Computed values

orthorhombic Ta₃N₅ was studied in DFT-PBEsol, where its unit-cell parameter a equals 3.881 angstrom, its b-axis lattice constant equals 10.21 angstrom, its lattice constant c equals 10.23 angstrom, its calculated density equals 10.03 g cm⁻³, its average nearest-neighbor distance equals 1.995 angstrom and its mean nearest-neighbour (NN) distance of tantalum for a coordination number of 6 equals 2.081 angstrom. In experiments on it, a = 3.886, b = 10.212, c = 10.262 Å (diffraction, on the paper's own axes) and the density is 9.85 g/cm³. Within DFT-PBEsol, a free-standing 2D crystal of NbWS₂Te₂ is found to have a unit-cell parameter a of 3.410 angstrom, a b-axis lattice constant of 5.918 angstrom, an average nearest-neighbor distance of 2.514 angstrom, a thickness between the outermost atoms of 3.378 angstrom and a mean nearest-neighbour (NN) distance of tellurium for a coordination number of 3 of 2.756 angstrom. Na replacing Ca (Na_Ca) in CaLi₂ in No. 141 (1 in 8) was studied in DFT-PBEsol, where its unit-cell parameter a equals 6.117 angstrom, its lattice constant c equals 8.658 angstrom, its average distance from the impurity site to the 16 nearest atoms equals 3.628 angstrom and its change in cell volume per atom equals -0.807 %. Sn replacing Al (Sn_Al) in ScInAlN₃ in No. 9 (1 in 6) was studied in DFT-PBE, where its unit-cell parameter a equals 10.35 angstrom, its b-axis lattice constant equals 5.961 angstrom, its lattice constant c equals 5.414 angstrom, its average distance from the impurity site to the 4 nearest atoms equals 2.085 angstrom and its change in cell volume per atom equals 3.092 %. Ti₃Nb in No. 139 was studied in DFT-PBEsol, where its unit-cell parameter a equals 3.904 angstrom, its lattice constant c equals 8.804 angstrom, its calculated density equals 5.854 g cm⁻³, its average nearest-neighbor distance equals 2.760 angstrom and its minimum distance between any two atoms equals 2.760 angstrom. D022 NbAl₃ was studied in DFT-PBEsol, where its unit-cell parameter a equals 3.824 angstrom and its lattice constant c equals 8.566 angstrom. In experiments on NbAl3 (I4/mmm), a = 3.844, c = 8.605 Å (D022). Within DFT-PBEsol, Ga₃AlN₄ in No. 156 (under +3% of biaxial strain in the (0001) plane) is found to have a unit-cell parameter a of 3.260 angstrom and a lattice constant c of 10.13 angstrom. Within DFT-PBEsol, Sr replacing La (Sr_La) in B1 LaAs (1 in 27) is found to have a unit-cell parameter a of 6.116 angstrom, an average distance from the impurity site to the 6 nearest atoms of 3.122 angstrom and a change in cell volume per atom of 0.267 %. PdAu in No. 10 was studied in DFT-PBEsol, where its unit-cell parameter a equals 4.860 angstrom, its b-axis lattice constant equals 2.817 angstrom, its lattice constant c equals 6.898 angstrom, its calculated density equals 16.00 g cm⁻³, its average nearest-neighbor distance equals 2.788 angstrom and its lattice angle β of the conventional cell equals 90.10 degrees. Within DFT-PBE, SrAl₂Si₂ in No. 164 is found to have a unit-cell parameter a of 4.209 angstrom and a lattice constant c of 7.446 angstrom. As measured, SrAl2Si2 (P-3m1) has a = 4.19, c = 7.429 Å (trigonal CaAl2Si2-type, powder XRD). P replacing Si (P_Si) (site 1 of 5) in GeSi₅ in No. 36 (1 in 30) was studied in DFT (r2SCAN), where its unit-cell parameter a equals 3.895 angstrom, its b-axis lattice constant equals 10.69 angstrom, its lattice constant c equals 12.65 angstrom, its average distance from the impurity site to the 4 nearest atoms equals 2.358 angstrom and its change in cell volume per atom equals -0.369 %. AgCu₄Al₅ in No. 8 was studied in DFT-PBEsol, where its unit-cell parameter a equals 12.19 angstrom, its b-axis lattice constant equals 4.098 angstrom and its lattice constant c equals 6.951 angstrom. Within DFT-PBE, Na₂CaOF₂ in No. 123 is found to have a unit-cell parameter a of 4.715 angstrom and a lattice constant c of 4.606 angstrom. V substituting for W in WMoSeTe3 in P3m1 (1 in 4) was studied in rev-vdW-DF2, where its unit-cell parameter a equals 3.480 angstrom, its lattice constant c equals 13.76 angstrom, its average distance from the impurity site to the 6 nearest atoms equals 2.674 angstrom and its change in cell volume per atom equals -0.223 %. EuZn2PAs in P3m1 was studied in DFT-PBEsol, where its unit-cell parameter a equals 4.096 angstrom, its lattice constant c equals 6.805 angstrom, its calculated density equals 6.527 g cm⁻³, its average nearest-neighbor distance equals 2.558 angstrom and its minimum distance between any two atoms equals 2.448 angstrom. InAl5As6 in Pmm2 was studied in DFT (r2SCAN), where its unit-cell parameter a equals 4.062 angstrom, its b-axis lattice constant equals 12.20 angstrom, its lattice constant c equals 5.739 angstrom, its calculated density equals 4.082 g cm⁻³, its average nearest-neighbor distance equals 2.469 angstrom and its mean nearest-neighbour (NN) distance of indium for a coordination number of 4 equals 2.613 angstrom.